DFT-r2SCAN run on orthorhombic strontium orthosilicate (Sr2SiO4) (#62) finished: density ρ = 3.96 g cm⁻³, energy above the convex hull of competing phases = 53 meV per atom, energy of cohesion = 6.05 eV/atom; vs experiment: density = 4.506 g/cm³ (orthorhombic)
DFT-r2SCAN run on HfWTe (P4/nmm) finished: net magnetic moment μ = 0.0 μB per atom
r2SCAN+rVV10 run on Zr2BeGeTe (P-6m2) finished: cell volume per atom = 19 Å³ per atom
r2SCAN+rVV10 run on Bi2OF3 (Pn-3m) finished: density ρ = 8.56 g cm⁻³, energy above the convex hull of competing phases = 414 meV per atom, energy of cohesion = 3.56 eV/atom, density of states at the Fermi energy = 0.34 per eV per atom
DFT-r2SCAN run on orthorhombic Sc5Ta2B12 (#71) finished: highest Γ-point phonon frequency without LO–TO splitting = 812 cm⁻¹, wavenumber of the softest optical phonon = 104 cm⁻¹, RMS phonon frequency = 498 cm⁻¹
DFT-PBEsol run on orthorhombic K2LiAsO4 (#19) finished: net magnetic moment μ = 0.0 μB per atom
DFT-r2SCAN run on hexagonal LaHg3P3 (#194), (0001) face finished: surface energy γ = 0.4 J/m2
DFT-PBEsol run on tetragonal Ba4ScO4 (#87), (112) face finished: surface energy γ = 0.5 J/m2
r2SCAN+rVV10 run on alpha-SnS (Pnma), (100) surface finished: ionisation energy = 4.6 eV; vs experiment: ionisation energy = 4.87 eV (orthorhombic (GeS-type, Pnma), (100) face, XPS secondary cut-off)
DFT-r2SCAN run on monoclinic VMn5Al2Si10 (#5) finished: maximum on-site magnetic moment = 1.63 μB, μ_0M = 0.00 T, FM stabilisation energy against the most favourable competing order = -33.5 meV per magnetic atom
DFT-r2SCAN run on triclinic TeSe2 (#2) finished: net magnetic moment μ = 0.0 μB per atom
DFT-r2SCAN run on trigonal CaZr2N3 (#164) finished: E_f = -1.8 eV/atom
DFT-r2SCAN run on rhombohedral La5Bi3Al8O24 (#146) finished: E_f = -3.1 eV/atom
DFT-r2SCAN run on rhombohedral Sc3Ti5N8 (#166) finished: r2SCAN superconducting gap anisotropy on the Fermi surface = 61 %, ξ_0 (clean limit, r2SCAN) = 134 nm, r2SCAN London penetration depth λ_L in the clean limit = 47 nm, r2SCAN product λ⟨ω²⟩ of EPC constant and mean square phonon frequency = 1037 meV², logarithmically averaged phonon energy ħω_log = 34.1 meV
DFT-PBEsol run on Y2MnO5 (C2/m), (112) surface finished: surface energy γ = 1.2 J/m2
r2SCAN+rVV10 run on rhombohedral CaIr3PtSn3Sb9 (#146) finished: E_f = -0.5 eV/atom